DFT results

According to r2SCAN+D3, yttrium aluminum garnet (Y3Al5O12) has a highest phonon at Γ with LO-TO splitting of 876 cm⁻¹. At the r2SCAN with independent particles and G0W0's gap, where absorption reaches 1 per μm level, wurtzite BeO (space group P63mc) (on the r2SCAN structure) shows a calculated optical gap of 11.20 eV. Measurements on it find a band gap of 10.5 eV (300 K, average over anisotropy). According to DD-r2SCANH with spin-orbit coupling, TlTaS3 (space group Pnma) (r2SCAN-optimized structure) has a calculated least direct gap of 1.24 eV. Experiment gives it an optical gap of 0.78 eV (at an unstated temperature). According to RPBE, Cs2HgCl4 (space group Pnma) has a volume of 44.9 Å³/atom. As measured, it has a volume of 35.76 Å³/atom (295 K, diffraction). At the revPBE level, InNbO4 (space group P2/c) shows an elastic constant C33 of 255 GPa, an elastic constant C44 of 60.7 GPa and an elastic constant C66 of 35.4 GPa. At the BLYP level, Bi2ZnB2O7 (space group Pba2) shows a lattice constant a of 11.087 Å, a lattice constant b of 11.286 Å and a lattice constant c of 5.008 Å. Experiment gives it a = 10.823, b = 11.016, c = 4.884 Å (293 K, diffraction, on the paper's own axes). At the BEEF-vdW level, Heusler Ni2ZrAl shows a lattice constant a of 6.149 Å. Experimentally, Ni2ZrAl (Fm-3m) has a = 6.12 Å. According to r2SCAN+rVV10, calcite-type FeBO3 has a cohesive energy of 6.12 eV per atom. At the DFT (LDA) level, K2WO4 (space group C2/m) shows an energy of formation of -2.42 eV/atom. Experiment gives it a formation enthalpy of -2.339 eV/atom (monoclinic). At the MACE-MPA-0 (a learned potential that was trained on PBE), at its own relaxed structure and not DFT's level, GdRh2 (space group Fd-3m) shows an energy of formation of -0.73 eV/atom. When GdRh2 (Fd-3m) is measured, the formation enthalpy is -196 kJ/mol, or -0.678 eV per atom (give or take 0.017, by direct synthesis calorimetry). According to LAK, marcasite-type OsAs2 has a volume of 17.6 Å³/atom. Measurements on it find a volume of 16.82 Å³/atom (diffraction). At the DFT-HSE06 level, AgInTe2 (space group I-42d) shows an energy of formation of -0.42 eV/atom. Experiment gives it a formation enthalpy of -123 kJ/mol. According to DFT-PBEsol, rutile-type MnF2 has an elastic constant C33 of 161 GPa, an elastic constant C44 of 25.8 GPa and an elastic constant C66 of 66.7 GPa. Experimentally, it has a C33 of 162.8 GPa (rutile, single crystal, ultrasonic light diffraction), a C44 of 32.01 GPa (single crystal, 200 K, ultrasonic velocity) and a C66 of 67.7 GPa (rutile, single crystal, ultrasonic light diffraction). At the DFT-PBEsol level, wurtzite-derived ZnSiN2 shows a lattice constant a of 5.239 Å, a lattice constant b of 6.237 Å and a lattice constant c of 5.026 Å. Experiment gives it a = 5.246, b = 6.28, c = 5.022 Å (powder XRD, on the paper's own axes). At the PBE0 level, Ca12Al14O33 (space group I-4) shows a highest phonon at Γ with LO-TO splitting of 935 cm⁻¹. According to r2SCAN+U, chalcocyanite (CuSO4) (remark: in its own antiferromagnetic order) has a net moment of 0.00 μB/atom. At the DFT-PBEsol level, BeI2 (space group I41/acd) shows a calculated band gap of 3.96 eV. At the DFT-PBEsol level, ferberite (FeWO4) (space group P2/c) shows a lattice constant a of 4.643 Å, a lattice constant b of 5.644 Å, a lattice constant c of 4.914 Å and a cell angle β of 89.32 degrees. Measurements on FeWO4 (P2/c) find a = 4.742, b = 5.716, c = 4.971 Å (single crystal, 300 K, single-crystal XRD, on the paper's own axes). At the r2SCAN+rVV10 level, perovskite KCuF3 (space group I4/mcm) shows a lattice constant a of 5.778 Å and a lattice constant c of 7.793 Å. When it is measured, a = 5.855, c = 7.85 Å (tetragonal distorted perovskite, 298 K, larger tetragonal cell, X-ray powder diffraction). At the LC-ωPBE level, Zn2P2S6 (space group C2/m) (cell and ions relaxed in r2SCAN+rVV10) shows a calculated band gap of 8.23 eV. In experiments on it, the optical gap is 3.4 eV. At the optB86b-vdW level, cubic BaZrO3 (space group Pm-3m) shows an energy of formation of -3.53 eV/atom. When it is measured, the formation enthalpy is -1779.4 kJ/mol. According to r2SCANh, MnSO4 (space group Cmcm) has an energy of formation of -1.80 eV/atom. Experimentally, it has a formation enthalpy of -251.2 kcal/mol (291 K). According to optB86b-vdW, skutterudite CoAs3 (space group Im-3) has a bulk modulus of 120 GPa. In experiments on it, the bulk modulus is 101 GPa (skutterudite). According to PBE0, C14 HfMn2 (space group P63/mmc) has a spin moment of Hf of 0.48 μB and a spin moment of Mn of 4.12 μB. At the B3LYP level, BaLa2In2S7 (space group Pbam) shows a volume of 26.1 Å³/atom. According to BEEF-vdW, orthorhombic CaSiN2 has a volume of 12.3 Å³/atom. In experiments on CaSiN2 (Pbca), the volume is 12.11 Å³/atom (150 K, diffraction). At the DFT-PBEsol level, ZrIrSn (space group P-62c) shows a volume of 18.8 Å³/atom. When ZrIrSn (P-62m) is measured, the volume is 18.88 Å³/atom (diffraction). According to vdW-DF2, potassium red bronze (KMo3O9) has an energy of formation of -2.33 eV/atom. At the vdW-DF-cx level, MnB4 (space group P21/c) shows a bulk modulus of 278 GPa. Measurements on it find a bulk modulus of 254 GPa (monoclinic, Peierls-distorted, synchrotron powder X-ray diffraction in diamond anvil cell). At the B3LYP level, Ba2Cu3O4Cl2 (space group I4/mmm) shows a spin moment of Cu of 0.69 μB. Experiment gives it an ordered moment of 0.58 μB (for Cu, 5 K, neutron powder diffraction). According to rev-vdW-DF2, Tm2ZnS4 (space group Pnma) has a volume of 23.0 Å³/atom. Experimentally, it has a volume of 23.21 Å³/atom (diffraction). According to vdW-DF2, LiInS2 (space group Pna21) has a lattice constant a of 7.085 Å, a lattice constant b of 8.211 Å and a lattice constant c of 6.699 Å. Experiment gives LiInS2 (Pna21) a = 6.874, b = 8.033, c = 6.462 Å (orthorhombic wurtzite-type (beta-NaFeO2 type), Pna21 setting, X-ray diffraction, on the paper's own axes).